{"formula": "Mg2C3", "sg": "C2/m", "xc": "HSE03", "calculated lowest direct band-gap energy E_dir [eV]": 2.933}
{"formula": "HfZr2S3Se3", "sg": "R3", "case": "sheet, 1 ML", "xc": "HSE06+D3", "calculated lowest direct band-gap energy E_dir [eV]": 2.186, "hole eff. mass (directional harmonic avg.) [m₀]": 0.222}
{"formula": "Y2Ge3N4O3", "case": "(100) film, thickness ≈ 8 Å, indices referred to the ordered cell, Sb substituted for the outermost N", "xc": "HSE03", "calculated lowest direct band-gap energy E_dir [eV]": 0.639}
{"formula": "Sr4CaO5", "sg": "I4/m", "case": "(110) surface, 11.3 Å film", "xc": "HISS", "calculated lowest direct band-gap energy E_dir [eV]": 3.874}
{"formula": "Cu2O", "sg": "Pn-3m", "case": "(3 1 1) face, 5.1 Å thin film", "experiment": "bulk Cu2O (Pn-3m): band gap 2.17 eV (0 K, direct)", "xc": "HISS", "calculated lowest direct band-gap energy E_dir [eV]": 2.526}
{"formula": "Hf3S4Se2", "sg": "P31m", "case": "sheet, number of layers: 3", "xc": "r²SCAN+D3(BJ)", "calculated lowest direct band-gap energy E_dir [eV]": 1.798}
{"formula": "TlSbO4", "sg": "Cmmm", "xc": "hybrid DFT (HSE06)", "calculated lowest direct band-gap energy E_dir [eV]": 1.231}
{"formula": "Pb6STe5", "sg": "P-3m1", "case": "(10-10) face, 3.9 Å thin film", "xc": "HISS+SOC", "calculated lowest direct band-gap energy E_dir [eV]": 0.457}
{"formula": "NaMg2AlSe4", "sg": "I-42m", "case": "(1 0 0) face, 12.6 Å thin film", "xc": "hybrid DFT (HSE06)", "calculated lowest direct band-gap energy E_dir [eV]": 2.559}
{"formula": "InGaAl2P2Sb2", "sg": "Cm", "xc": "HSE06@PBE", "calculated lowest direct band-gap energy E_dir [eV]": 0.621}
{"formula": "RhGaSe3", "sg": "P21/m", "case": "sheet, number of layers: 3", "xc": "DFT-LDA", "calculated lowest direct band-gap energy E_dir [eV]": 0.628}
{"formula": "GeS", "sg": "P63mc", "case": "sheet, 3 layers", "experiment": "bulk GeS (Pnma): smallest direct gap 1.6 eV (single crystal, room-temperature absorption)", "xc": "r²SCAN+rVV10", "calculated lowest direct band-gap energy E_dir [eV]": 1.695}
{"formula": "Sr2CaBN3", "sg": "P4/mmm", "case": "(1 1 0) face, 5.2 Å thin film", "xc": "DFT (r2SCAN)", "calculated lowest direct band-gap energy E_dir [eV]": 1.390}
{"formula": "AuO", "sg": "C2/c", "case": "(0 0 1) face, 5.1 Å thin film", "xc": "hybrid DFT (HSE06)", "calculated lowest direct band-gap energy E_dir [eV]": 0.798}
{"formula": "MgCd2ZnSe4", "sg": "P3m1", "case": "(11-20) face, 6.3 Å thin film", "xc": "HISS", "calculated lowest direct band-gap energy E_dir [eV]": 3.319}
{"formula": "YScInN3", "sg": "Pmmn", "case": "(0 1 0) face, 4.7 Å thin film", "xc": "DFT (PBEsol)", "calculated lowest direct band-gap energy E_dir [eV]": 1.653}
{"formula": "BeZnTe2", "case": "(010) film, about 8 Å thick ({11-20} on the underlying hexagonal axes)", "xc": "HISS", "calculated lowest direct band-gap energy E_dir [eV]": 3.489}
{"formula": "Ti2Pt3Se10", "sg": "C2/m", "case": "sheet, 1 ML", "xc": "HSE06+D3(BJ)", "calculated lowest direct band-gap energy E_dir [eV]": 0.802}
{"formula": "Ge5Si", "sg": "C2/m", "case": "(1 1 0) face, hydrogen-terminated film, 7.6 Å thick", "xc": "HSEsol", "calculated lowest direct band-gap energy E_dir [eV]": 2.476}
{"formula": "TlHBr2", "case": "(100) film, thickness ≈ 7 Å, indices referred to the ordered cell, I substituted for the outermost Br", "xc": "hybrid DFT (HSE06)", "calculated lowest direct band-gap energy E_dir [eV]": 3.367}
{"formula": "In3Al2PSb4", "sg": "R3m", "xc": "HSE12s", "calculated lowest direct band-gap energy E_dir [eV]": 0.243}
{"formula": "Ba2GeO4", "sg": "I4/mmm", "xc": "hybrid DFT (HSE06)", "calculated lowest direct band-gap energy E_dir [eV]": 4.623}
{"formula": "Sn2GeSi", "sg": "P21/m", "case": "(001) surface, 20.9 Å film, hydrogen-capped", "xc": "HSE12s", "calculated lowest direct band-gap energy E_dir [eV]": 0.840}
{"formula": "14H-PbI2", "sg": "P3m1", "case": "sheet, 1 ML", "experiment": "PbI2 (R-3m): band gap 2.8 eV (film, 2 layers, scanning tunnelling spectroscopy)", "xc": "r²SCAN+rVV10", "calculated lowest direct band-gap energy E_dir [eV]": 3.295}
{"formula": "AcHO2", "sg": "P21/m", "case": "(1 0 0) face, 8.7 Å thin film", "xc": "DFT (PBEsol)", "calculated lowest direct band-gap energy E_dir [eV]": 3.211}
{"formula": "ZrTiO4", "sg": "C2/m", "case": "(0 0 1) face, 14.4 Å thin film", "experiment": "bulk ZrTiO4 (alloy, Pbcn): band gap 3.65 eV (diffuse reflectance at room temperature)", "xc": "hybrid DFT (HSE06)", "calculated lowest direct band-gap energy E_dir [eV]": 4.341}
{"formula": "Ca2LaTaO6", "sg": "C2/m", "case": "(0 1 0) face, 8.8 Å thin film", "xc": "hybrid DFT (HSE06)", "remark": "doubtful: the cells may differ in a second way, such as a distortion that only some of them made, so their differences needn't come from the stated change", "calculated lowest direct band-gap energy E_dir [eV]": 3.735}
{"formula": "ScBi2AlO6", "sg": "P21/c", "case": "(0 1 0) face, 5.6 Å thin film", "xc": "hybrid DFT (HSE06)", "calculated lowest direct band-gap energy E_dir [eV]": 3.691}
{"formula": "MgPb2Se3", "sg": "P-3m1", "case": "(10-10) surface, 7.2 Å film", "xc": "hybrid DFT (HSE06)", "calculated lowest direct band-gap energy E_dir [eV]": 1.647}
{"formula": "PbSe2", "sg": "I4/mcm", "case": "(1 0 0) face, 6.4 Å thin film", "xc": "r²SCAN+rVV10", "remark": "doubtful: the gap is so narrow that the bands may be crossed or inverted", "calculated lowest direct band-gap energy E_dir [eV]": 0.282}
{"formula": "RbNa2Bi", "sg": "Fm-3m", "case": "(1 1 0) face, 8.5 Å thin film", "xc": "hybrid DFT (HSE06)", "remark": "doubtful: the gap is so narrow that the bands may be crossed or inverted", "calculated lowest direct band-gap energy E_dir [eV]": 0.144}
{"formula": "Rb2AgCl7", "sg": "C2/m", "case": "(0 1 0) face, 6.9 Å thin film", "xc": "DFT (r2SCAN)", "calculated lowest direct band-gap energy E_dir [eV]": 1.056}